First-principles data

a Pourbaix diagram (r2SCAN+rVV10, with tabulated energies of ions and oxides) predicts that Ba₄Mg₂₁Te₅ (#150) (pH: 7) has a driving force to decompose in water at pH 7 and 0 V of 3.11 eV per atom, a share of its atoms other than O and H that dissolve or leave as gas at pH 7 and 0 V of 83 % and a volume of the solids with oxygen that it turns into at pH 7 and 0 V, over its own of 0.0.

a Pourbaix diagram (r2SCAN, with tabulated energies of ions and oxides) predicts that Li₂Mg₂In (#160) (pH: 7) has a driving force to decompose in water at pH 7 and 0 V of 2.82 eV per atom, a share of its atoms other than O and H that dissolve or leave as gas at pH 7 and 0 V of 80 % and a volume of the solids with oxygen that it turns into at pH 7 and 0 V, over its own of 0.6.

a Pourbaix diagram (r2SCAN, with tabulated energies of ions and oxides) gives LiMgGa (#189) (pH: 7) a driving force to decompose in water at pH 7 and 0 V of 2.66 eV per atom, a share of its atoms other than O and H that dissolve or leave as gas at pH 7 and 0 V of 67 % and a volume of the solids with oxygen that it turns into at pH 7 and 0 V, over its own of 0.5.

a Pourbaix diagram (r2SCAN, with tabulated energies of ions and oxides) gives LiSnSb (#216) (pH: 7) a driving force to decompose in water at pH 7 and 0 V of 0.93 eV per atom, a share of its atoms other than O and H that dissolve or leave as gas at pH 7 and 0 V of 33 % and a volume of the solids with oxygen that it turns into at pH 7 and 0 V, over its own of 0.5.